Formula & Symmetry & System & Method & Remark & Result & experimental value \\
\hline
WMn₂Sn & Fm3̄m, no. 225 & (001) in-plane biaxial strain of +3.6% & DFT-PBEsol & - & mean magnitude of the group velocity on the Fermi surface 2.313 10⁵ m/s & - \\
TiMoN2 & P-3m1 & - & DFT (r2SCAN) & doubtful & mean magnitude of the group velocity on the Fermi surface 3.630 10⁵ m/s & - \\
body-centered cubic Ag & - & - & DFT-PBE & - & mean magnitude of the group velocity on the Fermi surface 13.70 10⁵ m/s; stiffness matrix element C11 81.17 GPa; stiffness matrix element C12 90.04 GPa; stiffness matrix element C44 52.41 GPa & - \\
L12 ScAl3 & Pm-3m & - & DFT-PBE & doubtful & mean magnitude of the group velocity on the Fermi surface 7.211 10⁵ m/s & - \\
GeSb & Fm3̄m, no. 225 & (001) in-plane biaxial strain of +2% & DFT-PBE & - & mean magnitude of the group velocity on the Fermi surface 13.65 10⁵ m/s; ΔE vs. the undeformed cell 8.934 meV atom⁻¹; ⟨σ∥⟩ (tension positive) 2.821 GPa & - \\
NaSb & P4/mmm, no. 123 & - & DFT-PBEsol & - & mean magnitude of the group velocity on the Fermi surface 11.21 10⁵ m/s & - \\
MnTe & P6₃/mmc, no. 194 & at 3 GPa & DFT-PBEsol & - & mean magnitude of the group velocity on the Fermi surface 2.970 10⁵ m/s; maximum local spin moment 3.448 Bohr magnetons & MnTe (NiAs type, P63/mmc) at ambient pressure: ordered moment 5 μB (for Mn) \\
HfNbN₂ & P6̄m2, no. 187 & lattice fixed to that of HfZrN₂ & DFT-PBEsol & doubtful & mean magnitude of the group velocity on the Fermi surface 4.278 10⁵ m/s & - \\
In₂AsN & P4̄m2, no. 115 & - & DFT-PBEsol & - & mean magnitude of the group velocity on the Fermi surface 2.922 10⁵ m/s & - \\
Ti₃Hg & Pm3̄m, no. 221 & - & WC & doubtful & mean magnitude of the group velocity on the Fermi surface 2.394 10⁵ m/s & - \\
IrCu₂ & P3̄m1, no. 164 & - & WC & doubtful & mean magnitude of the group velocity on the Fermi surface 3.971 10⁵ m/s & - \\
Heusler FeCo2In & Fm-3m & at 6 GPa & DFT-PBEsol & - & mean magnitude of the group velocity on the Fermi surface 5.831 10⁵ m/s; maximum local spin moment 2.770 Bohr magnetons & - \\
hcp Ir & P63/mmc & -1% biaxial strain in the (0001) plane & AM05+SOC & doubtful & mean magnitude of the group velocity on the Fermi surface 5.020 10⁵ m/s & - \\
AuZn₃ & P6̄m2, no. 187 & - & DFT-PBEsol & doubtful & mean magnitude of the group velocity on the Fermi surface 11.54 10⁵ m/s & - \\
L12 AuCu3 & Pm-3m & +0.8% biaxial strain in the (001) plane & DFT-PBE & doubtful & mean magnitude of the group velocity on the Fermi surface 8.323 10⁵ m/s & - \\
TaN & P6₃mc, no. 186 & at 8 GPa & DFT-PBEsol & doubtful & mean magnitude of the group velocity on the Fermi surface 2.949 10⁵ m/s & - \\
ZrN & P6₃/mmc, no. 194 & uniaxially strained by +0.5% along [0001] & DFT (r2SCAN) & doubtful & mean magnitude of the group velocity on the Fermi surface 4.649 10⁵ m/s & - \\
TiCo & Pm-3m & at 8 GPa & DFT (r2SCAN) & - & mean magnitude of the group velocity on the Fermi surface 4.210 10⁵ m/s & - \\
simple cubic Sb & - & at 3 GPa & LDA+SOC & - & mean magnitude of the group velocity on the Fermi surface 15.95 10⁵ m/s & - \\
anti-NiAs-type NbN & - & - & DFT (r2SCAN) & doubtful & mean magnitude of the group velocity on the Fermi surface 4.592 10⁵ m/s & - \\
niccolite (NiAs) & - & at 10 GPa & DFT (LDA) & doubtful & mean magnitude of the group velocity on the Fermi surface 5.960 10⁵ m/s & - \\
Ca₃Pb & Pm3̄m, no. 221 & ε = +1.6% along [001], all other strain components zero & AM05 & - & mean magnitude of the group velocity on the Fermi surface 2.439 10⁵ m/s & - \\
Hg₂AsCl & R3m, no. 160 & - & revPBE & doubtful & mean magnitude of the group velocity on the Fermi surface 3.103 10⁵ m/s & - \\
Mn₂OTe & P6̄m2, no. 187 & - & DFT-PBEsol & - & mean magnitude of the group velocity on the Fermi surface 2.511 10⁵ m/s; maximum local spin moment 3.796 Bohr magnetons & - \\
ordered Hf₀.₅Zr₀.₅N & P6̄m2, no. 187 & uniaxially strained by +1.6% along [11̄00] & DFT-PBEsol & doubtful & mean magnitude of the group velocity on the Fermi surface 4.734 10⁵ m/s & - \\
full-Heusler TiCo₂Sn & - & uniaxially strained by +2% along [110] & DFT-PBE & - & mean magnitude of the group velocity on the Fermi surface 3.233 10⁵ m/s; maximum local spin moment 1.047 Bohr magnetons & unstrained TiCo2Sn (Fm-3m): ordered moment 1.03 μB (for Co, Moment per Co) \\
Ga₂Cu & P4/mmm, no. 123 & - & RPBE & doubtful & mean magnitude of the group velocity on the Fermi surface 10.61 10⁵ m/s & - \\
SnCdSe₂ & P4/mmm, no. 123 & ε = +2.4% along [001], all other strain components zero & DFT-PBE & doubtful & mean magnitude of the group velocity on the Fermi surface 6.534 10⁵ m/s & - \\
hcp Sr & P63/mmc & - & rev-vdW-DF2 & doubtful & mean magnitude of the group velocity on the Fermi surface 3.018 10⁵ m/s & - \\
AuAg₃ & Cmmm, no. 65 & uniaxially strained by +1.5% along [001] & rSCAN & doubtful & mean magnitude of the group velocity on the Fermi surface 11.78 10⁵ m/s & - \\
rock-salt CdSe & - & - & PW91 & - & mean magnitude of the group velocity on the Fermi surface 4.017 10⁵ m/s; arithmetic mean of the Voigt and Reuss shear moduli 30.04 GPa; Hill-averaged Young's modulus 77.79 GPa; stiffness matrix element C11 117.6 GPa; stiffness matrix element C12 35.85 GPa; stiffness matrix element C44 24.40 GPa & CdSe (P63mc): shear modulus 15.3 GPa, Young's modulus 50 GPa \\
rock-salt AgF & Fm3̄m, no. 225 & - & DFT-PBEsol & - & mean magnitude of the group velocity on the Fermi surface 2.145 10⁵ m/s & - \\